PbPd2O6 (R-3) | r2SCAN+rVV10 | V/N 12 A^3/atom
Mg2Ni3Sn (P63/mmc) | DFT-r2SCAN | V/N 15 A^3/atom
LaMnO3 (Pnma) | r2SCAN+U+rVV10 | heat of formation -3.0 eV per atom [expt.: formation enthalpy -1425 kJ/mol, or -2.954 eV/atom (298.15 K, experimental standard enthalpy)]
Pb2MgF6 (P42/mnm) | DFT-HSE06 | heat of formation -2.8 eV per atom
ThOF (P4/nmm) | DFT-r2SCAN | ρ 9.44 g/cm³ | formation energy ΔEcp relative to the most competing phases 216 meV per atom | cohesion energy 6.95 eV per atom
RbB2F7 (Imm2) | r2SCAN0 | magnetization M 0.0 μB per atom
CaPt2Ge2 (P4/nmm) | DFT-r2SCAN | V/N 19 A^3/atom